Computed values

Formula & Symmetry & Case & lab value & Functional & Result \\
\hline
LaBi$_{2}$O$_{4}$Cl & P4/mmm & - & - & DFT-r2SCAN & D$_{calc}$ 7.62 g cm⁻³; ΔE vs. competing phases -55 meV per atom; cohesive energy of the solid 4.82 eV atom⁻¹ \\
Tl7Ga2Cl11 & P1 & - & - & DFT-PBE & magnetic moment 0.00 μB per atom \\
Zr2RuPtSb2 & Pmc21 & - & - & DFT-r2SCAN & magnetic moment 0.00 μB per atom \\
Li$_{2}$ZnCl$_{4}$ & I-42m & - & - & DFT-r2SCAN & ion-clamped dielectric constant (r²SCAN) 2.61 \\
Pa2O5 & P63/mmc & no spin & - & r2SCAN+U & formation energy -3.95 eV atom⁻¹ \\
stannite-type Ag$_{2}$FeSnS$_{4}$ & - & - & formation enthalpy = -345.3 kJ/mol, or -0.4473 eV/atom (powder, 298 K, solid-state EMF at 450-514 K) & DFT-r2SCAN & formation energy -0.38 eV atom⁻¹ \\
Sr$_{8}$Ni$_{8}$O$_{23}$ & Pm & - & - & r2SCAN+U & magnetic moment 0.00 μB per atom \\
LiLu2NbO6 & P21 & - & - & DFT-HSE06 & calculated band-gap energy 5.58 eV \\